Q: What does HSE06@PBE give for rutile SnO2 (space group P42/mnm) (+1.5% biaxial strain in the (001) plane)?
A: The calculated minimum direct band gap is 2.598 eV.
In experiments on SnO2 (P42/mnm), the band gap is 3.6 eV (n-type).

Task: estimate the DFT-r2SCAN result for AuCSc (space group P63mc, #186).
Answer: calculated energy band gap 0.5 eV

Task: estimate the PBE0 result for B1 calcium selenide ((001)-plane biaxial strain: -2%).
Answer: calculated energy band gap 3.5 eV
As measured, unstrained CaSe (Fm-3m) has a band gap of 3.85 eV.

Task: estimate the DFT (LDA) result for Janus SSeSn ((0001)-plane biaxial strain: +1%) (remark: without LO-TO splitting).
Answer: ω_max(Γ) 299 1/cm